First-principles data

## TaMoN2 (P-3m1), C substituting for N, 12.5% C
LDA results
average DOS within approximately ±0.4 eV of the Fermi level: 0.352 states/eV per atom

## fluorite-type Al2Cu (Fm-3m, no. 225), Fe_Cu, 1 in 8
GGA-PBEsol results
lattice parameter along the a axis: 5.716 Å
doped-site bond distance d_avg, averaged over the 8 nearest neighbours: 2.418 Å
change in cell volume per atom: -0.258 %

## RuCuAl (F-43m, no. 216), Sn_Al, 1 in 8
AM05 results
calculated E_LUMO − E_HOMO: 0.000 eV

## Y3LuO6 (R3, no. 146), Ba_Y (site 1 of 3), 1 in 9
GGA-PBE results
remark: doubtful
net magnetic moment of the simulation cell (spin only): 0.996 μ_B

## monoclinic GaAlO3
GGA-PBE results
shortest interatomic distance d_min: 1.854 Å

## WTi3C4 (R-3m, no. 166), W_Ti^{0} (site 2 of 2), 32-atom cell
GGA-PBE results
average DOS within approximately ±0.4 eV of the Fermi level: 0.322 states/eV per atom

## Li2ScBiS4 (C2/m, no. 12), (010) slab, 7.6 Å film
LDA results
E_vac − E_CBM: 3.32 eV

## zinc-blende BP (F-43m), (110) surface, 9.6 Å film
PBEsol+D3 results
calculated minimum vertical band gap: 1.435 eV
measured: BP (F-43m): smallest direct gap = 4.25 eV (film, photo- and electroreflectance)

## GeSb2Se4 (R3m, no. 160), Ga_Ge, 1 in 4
r²SCAN results
remark: doubtful: it includes the strain energy of another functional's geometry
substitution energy E_sub: -0.27 eV

## ordered Si0.5Sn0.5 (P6_3mc, no. 186), (10-10) slab, 11.1 Å film, hydrogen-capped
GGA-PBEsol results
E_vac − E_CBM: 3.71 eV

## ordered NaMnP0.5As0.5 (P4mm, no. 99), Sb_P, 1 in 4
GGA-PBEsol results
lattice parameter along the a axis: 3.788 Å
lattice parameter c: 7.380 Å
doped-site bond distance d_avg, averaged over the 4 nearest neighbours: 2.575 Å
change in cell volume per atom: 4.777 %

## ordered W0.4Mo0.6N (P-6m2, no. 187), V_Mo^{0} (site 1 of 2), 40-atom cell, from the pure elements
LAK results
remark: doubtful: it includes the strain energy of another functional's geometry
formation enthalpy: -1.43 eV

## zinc-blende cadmium sulfide (F-43m, no. 216)
HSE06@PBE results
calculated maximum bandgap in the neighbourhood of the Fermi energy: 2.044 eV
calculated E_LUMO − E_HOMO: 2.044 eV
measured: band gap = 2.4 eV (sphalerite)

## BiSbSeTe2 (Pm, no. 6), 2D sheet, 2 layers
HSE06@PBE results
remark: doubtful
E_vac − E_CBM: 4.24 eV

## LaMn2Si2 (I4/mmm, no. 139), under -1.5% of biaxial strain in the (001) plane
GGA-PBE results
average DOS within approximately ±0.4 eV of the Fermi level: 0.649 states/eV per atom
spin polarization near the Fermi level: -7.57 %
largest on-site spin moment: 1.829 μ_B
measured: unstrained LaMn2Si2 (I4/mmm): ordered moment = 2.74 μB (for Mn, 4.2 K, neutron powder diffraction)

## BiSbS2Te (P2/m, no. 10)
PBE+D3(BJ) results
mean S–neighbor distance (3 nearest neighbors): 2.720 Å

## Ru2FeSn (Fm-3m), (110) surface, 4.3 Å film
GGA-PBEsol results
net spin moment: 0.68 μB/atom

## ordered Sc0.8Al0.2N (I4/m, no. 87)
PET-OMAD-S (machine-learned potential) results
second-order elastic constant C44: 167.4 GPa
Hill-averaged Poisson ratio: 0.198
polycrystalline longitudinal sound velocity: 9.850 km s⁻¹
speed of sound (shear waves, polycrystal): 6.044 km s⁻¹
θD from elastic constants: 903.4 K

## IrNiSi2 (Pmn21)
GGA-PBE results
lattice parameter along the a axis: 3.477 Å
b lattice parameter: 5.265 Å
lattice parameter c: 5.916 Å
crystallographic density Dx: 9.417 g/cm³
average nearest-neighbor distance ⟨dNN⟩: 2.368 Å
shortest interatomic distance d_min: 2.361 Å

## iridium monosilicide (P2_13, no. 198), (001) slab, 4.7 Å film
GGA-PBE results
remark: doubtful: the gap is so narrow that the bands may be crossed or inverted
calculated bandgap: 0.04 eV

## tetragonal tin monoxide, 2D sheet, 2 layers
PBE+D3 results
ionisation energy: 4.51 eV
measured: SnO (P4/nmm): ionisation energy = 4.65 eV (film, p-type, measured in air, photoelectron spectroscopy in air)

## ordered CdS0.5Se0.5 (P4/mmm, no. 123)
PET-OMAD-S (machine-learned potential) results
formation energy: -0.49 eV per atom

## SrAlSi (P-6m2, no. 187), Sb_Si, 1 in 8
SCAN results
average DOS within approximately ±0.4 eV of the Fermi level: 0.393 states/eV per atom

## TaMo5 (P4/mmm)
GGA-PBE results
lattice parameter along the a axis: 3.184 Å
lattice parameter c: 9.567 Å
crystallographic density Dx: 11.31 g/cm³
average nearest-neighbor distance ⟨dNN⟩: 2.748 Å
mean Ta–neighbor distance (8 nearest neighbors): 2.790 Å